Pb3CdTe4 (R-3m, No. 166), +2.4% biaxial strain in (0001), no Poisson relaxation by HSE12+SOC => calculated bandgap energy 0.6 eV
Hg3PbTe4 (P-43m, No. 215) by PBEsol+D3(BJ) (remark: without LO-TO splitting) => maximum zone-center phonon frequency (no LO-TO splitting) 129 cm⁻¹
Ta2PdS6 (C2/m) by r2SCAN+D3(BJ) => V/N 19 A^3/atom; vs measured: volume = 19.25 Å³/atom (diffraction)
C6H4BBrO2 (C2/c, No. 15), ε_biax = -1.5% in the (001) plane by rVV10 => V/N 11 A^3/atom; vs measured: unstrained C6H4BBrO2 (C2/c): volume = 12.09 Å³/atom (120 K, diffraction)
Mn2AlB2 MAB phase, ε_biax = +2.4% in the (001) plane by GGA-PBEsol => V/N 9 A^3/atom; vs measured: unstrained Mn2AlB2 (Cmmm): volume = 9.35 Å³/atom (diffraction)
PdZrMoSe6 (P3m1) by HISS => calculated bandgap energy 0.0 eV
TiMnIrNi (P42/mmc, No. 131) by r²SCAN => formation enthalpy -0.6 eV atom⁻¹
Na2TaNbO6 (R3) by GGA-PBEsol => formation enthalpy -2.6 eV atom⁻¹
MgCdCu3Sn (P63mc, No. 186) by PET-OMAD-S (machine-learned potential) => min. optical phonon freq. at Γ (imag. as negative) 59.69 cm⁻¹
Ca10N4SeS3 (P1, No. 1) by GGA-PBEsol => bulk modulus B 63 GPa
HfTaNb4B8 (C2/m, No. 12), ε_biax = +1.5% in the (001) plane by r²SCAN => V/N 11 A^3/atom
YAu3O6 (C2/m, No. 12) by MACE-MPA-0+D3(BJ) (machine-learned potential) (remark: without LO-TO splitting) => maximum zone-center phonon frequency (no LO-TO splitting) 628 cm⁻¹
Mg2CdBr6 (C2/m, No. 12) by rev-vdW-DF2 => V/N 28 A^3/atom
MgPbSn2Se4 (P2/m, No. 10) by MACE-MPA-0 (machine-learned potential) => V/N 27 A^3/atom
Sc3In3SnSe8 (R-3m), at 1 GPa by GGA-PBEsol => V/N 25 A^3/atom
Zr2PtNiSi2 (R3m) by GGA-PBEsol => formation enthalpy -0.9 eV atom⁻¹
rutile VO2 (P42/mnm, No. 136), magnetic configuration: parallel by LDA (VWN) => magnetic moment per atom 0.3 μ_B/atom
Y4FeRuCo2 (Pm, No. 6), ε_biax = +1.5% in the (010) plane by r²SCAN => calculated bandgap energy 0.0 eV
HfZrV6Ge4 (Amm2, No. 38), +2.4% biaxial strain in (001), no Poisson relaxation by r²SCAN => average nearest-neighbor distance 2.633 Å, distance from vanadium to the closest atom in its first coordination shell 2.603 Å, longest V bond length in the first coordination shell 3.414 Å
C10H8Br2Cl2N2Pd (P-1, No. 2) by rVV10 => V/N 14 A^3/atom; vs measured: volume = 14.00 Å³/atom (150 K, diffraction)
Zr4N2O5 (I4cm, No. 108) by r²SCAN => low-frequency dielectric constant 27
CuCd2GaS4 (Pmn21, No. 31), constrained to the CuCd2GaSe4 lattice by GGA-PBEsol => optical absorption threshold at 10 per micron 1.933 eV, R(589 nm) 27.26 %, real refractive index (589 nm) 3.028, real refractive index (193 nm) 2.105, extinction coefficient at 193 nm 1.716
Sc3RuCoGa4 (P-6, No. 174), -2.4% biaxial strain in (0001), no Poisson relaxation by SevenNet-l3i5 (machine-learned potential) => E(ε) − E(0) 17.56 meV/atom, mean biaxial stress (tension positive) -7.534 GPa
Bi2Sb4SeTe8 (Cm, No. 8) by HSE06+D3 => calculated bandgap energy 0.6 eV
Ta4IrCu3 (Pmmm, No. 47), uniaxially strained by +2.25% along [010] by HSE => calculated bandgap energy 0.0 eV
Lu6In2O (Fm-3m), +1% biaxial strain in the (001) plane by GGA-PBEsol => density of states N(E) averaged over approximately EF ± 0.2 eV 0.862 states/eV per atom, E(ε) − E(0) 1.619 meV/atom, mean biaxial stress (tension positive) 1.311 GPa
WVSTe3 (P3m1, No. 156), FM ordering by r2SCAN+rVV10 => formation enthalpy -0.4 eV atom⁻¹
Y3In3Se2S4 (P1) by SOGGA => calculated direct band gap 0.904 eV
Hg2SnGeP4 (I-4, No. 82) by MACE-MPA-0 (machine-learned potential) => V/N 24 A^3/atom
Li2Y2SiS6 (Cc) by GGA-PBEsol => min. optical phonon freq. at Γ (imag. as negative) 48.36 cm⁻¹
Mg3AsCl3 (Pm) by HSE => calculated bandgap energy 2.4 eV
InGaZnO4 (R3m, No. 160), ε_biax = +1% in the (10-10) plane by GGA-PBEsol => conduction-band effective mass 0.18 mₑ; vs measured: unstrained InGaZnO4 (amorphous): electron mass = 0.34 m_e